Calculated properties

- stishovite (silicon(IV) oxide): PET-OMAD-S (machine-learned potential) G_VRH 203.4 GPa, E_VRH 491.7 GPa; vs experimental value: shear modulus = 228 GPa (Brillouin scattering), Young's modulus = 536.2 GPa (single crystal, Hill average of measured single-crystal constants)
- α-CdSO4 in Pmn21: DFT-PBEsol E_f -1.46 eV per atom; vs experimental value: formation enthalpy = -933.4 kJ/mol (single crystal, 298 K)
- ordered Sn₀.₁₂₅Si₀.₈₇₅ in P4̄3m, +0.5% biaxial strain in the (001) plane: DFT (LDA) volume per atom 21.5 Å3/atom
- BaPbRu₂O₆ in I4̄2m: MACE-MPA-0 (machine-learned potential) volume per atom 13.1 Å3/atom
- AgLiClBr in P3m1, +2% biaxial strain in the (10-10) plane: DFT-PBE frequency of the lowest Γ-point optical mode (negative values denote imaginary frequencies) 40.06 1/cm
- Ru in Im-3m: revPBE volume per atom 14.4 Å3/atom; vs experimental value: Ru (P63/mmc): volume = 13.57 Å³/atom (diffraction)
- sulvanite-type copper niobium sulfide: DFT-PBEsol volume per atom 19.9 Å3/atom; vs experimental value: volume = 20.80 Å³/atom (294 K, diffraction)
- β-Si3N4 in P63/m, started as P63: revPBE (remark: doubtful: it includes the strain energy of another functional's geometry) energy relative to the P63/m phase 0.01 meV per atom
- Ag2LiScCl6 in Fm-3m, at 1.5 GPa: TASK harmonic mean of the directional hole effective masses 1.290 m₀
- Li2H6SeSO10 in P1, +1.6% biaxial strain in the (010) plane: HSEsol computed Eg (direct) 6.043 eV
- Sn₂Zn₂Se₃Te in Pmmm: PET-OMat-S (machine-learned potential) volume per atom 25.2 Å3/atom
- rock-salt zinc monoxide, +2% biaxial strain in the (111) plane, other dimensions held: GW (G₀W₀@LDA) computed Eg (direct) 2.815 eV; vs experimental value: unstrained ZnO (P63mc): band gap = 3.28 eV (powder, 300 K, photoluminescence)